Calculated properties

Formula & Symmetry & Case & Method & Remark & Result & expt. \\
\hline
GeP & - & 2D slab & revTPSS & - & ionization potential 5.61 eV & - \\
AuIn$_{2}$ & Fm$\bar{3}$m & Ag$_{Au}$, substituted fraction x = 1/8 & DFT (PBE) & - & lattice constant a 6.688 Å; mean distance from the doped site to its 8 nearest neighbours 2.903 Å; change in volume per atom 0.156 % & - \\
CoPtNi & I4mm & - & PET-OMat-S (machine-learned potential) & - & elastic constant C44 124.1 GPa; Poisson's ratio (Hill average) 0.283; longitudinal speed of sound in a polycrystal 4.841 km/s; transverse speed of sound in a polycrystal 2.663 km/s; elastic Debye temperature 379.8 K & - \\
HfZrSn3S5Se5 & P3m1 & - & r2SCAN+rVV10 & doubtful: it includes the strain energy of another functional's geometry & energy of mixing from Zr2Sn3S5Se5 and Hf2Sn3S5Se5 in the P3m1 structure 1.180 meV/atom & - \\
AlInGa4P3As3 & P1 & - & GFN1-xTB (tight binding) & - & volume 23.1 Å³ per atom & - \\
TaPt$_{3}$SSe$_{7}$ & P3m1 & S$_{Se}^{×}$ (site 5 of 7), cell size N$_{atoms}$ = 36 & PBE+D3(BJ) & - & density of states within about 0.4 eV of the Fermi level 0.307 states/eV per atom & - \\
Ga$_{2}$AsCl & Pmn2$_{1}$ & - & DFT (PBEsol) & doubtful: the cell's symmetry or starting geometry may have kept it from a lower structure & lattice constant a 3.964 Å; lattice constant b 8.435 Å; lattice constant c 5.019 Å; density 4.943 g/cm³; mean distance to the nearest neighbour 2.421 Å; shortest distance between two atoms 2.378 Å & - \\
ordered Sn$_{0.5}$Ge$_{0.5}$O$_{2}$ (010) & P2$_{1}$/c & thickness t = 9.3 Å & revPBE & - & surface energy 0.72 J/m² & - \\
Y$_{4}$Sb$_{2}$S$_{3}$ & P$\bar{6}$m2 & - & SevenNet-l3i5 (machine-learned potential) & - & formation energy -1.47 eV per atom & - \\
3R-WS$_{2}$ & R3m & 2D slab, 1 monolayer & DFT (LDA) & - & ionization potential 5.81 eV & WS2 (R3m): ionisation energy 5.74 eV (film, 1 layer) \\
ordered Mg$_{0.5}$Zn$_{0.5}$O & R3m & - & DFT (LDA) & - & lattice constant a 3.195 Å; lattice constant c 31.15 Å; density 4.401 g/cm³; mean distance to the nearest neighbour 1.950 Å; shortest distance between two atoms 1.945 Å & - \\
NiSi & - & (010) surface slab, thickness ~8 Å, Pt replacing the outermost Ni atoms & DFT (PBEsol) & - & mean distance to the nearest neighbour 2.319 Å; height between the outermost atoms 6.728 Å; distance from a replaced site to the nearest atom of the rest of the film 2.335 Å & - \\
Sb$_{2}$Se$_{2}$Te & R3m & 2D slab, 3-layer & PBE+D3(BJ) & - & mean distance to the nearest neighbour 2.909 Å; height between the outermost atoms 26.15 Å; mean spacing of the layers 9.599 Å & - \\
ordered Zr$_{0.25}$Ti$_{0.75}$N & Pm$\bar{3}$m & V$_{Zr}^{×}$, cell size N$_{atoms}$ = 32 & DFT (PBEsol) & - & density of states within about 0.4 eV of the Fermi level 0.397 states/eV per atom & - \\
HfTa2Si6 & - & (001) film, about 13 Å thick ({0001} on the underlying hexagonal axes), with Sn for the outermost Si & DFT (PBEsol) & doubtful & density of states within about 0.2 eV of the Fermi level 0.448 states/eV per atom & - \\
tetragonal LaC$_{2}$ (001) & I4/mmm & thickness t = 16.3 Å & DFT (PBEsol) & - & surface energy 0.93 J/m² & - \\